Within HSE06+D3, Zn₂P₂SeS₅ (P2₁/m, #11) is found to have a volume per atom of 20 A^3/atom.
Within r²SCAN, KIr2B2 (I4/mmm) is found to have a volume per atom of 18 A^3/atom.
alpha-ZrNCl (Pmmn) was studied in r2SCAN+D4, where its volume per atom equals 20 A^3/atom. In experiments on ZrNCl (R-3m), the volume is 17.29 Å³/atom (diffraction).
Within r2SCAN+rVV10, ScSiBr (P3̄m1, #164) is found to have a volume per atom of 22 A^3/atom.
TiNb₃Cu₂ (P4mm, #99) was studied in r²SCAN, where its volume per atom equals 16 A^3/atom.
rhenium disilicide (ReSi₂) (P4/mmm, #123) was studied in r²SCAN, where its volume per atom equals 15 A^3/atom. In experiments on ReSi2 (I4/mmm), the volume is 12.58 Å³/atom (diffraction).
Within r²SCAN, Ba2ScO2(BO3) (Ima2) is found to have a volume per atom of 14 A^3/atom.
Within r²SCAN, Ni₃OsIr₂Pt₂ (P4mm, #99) is found to have a volume per atom of 13 A^3/atom.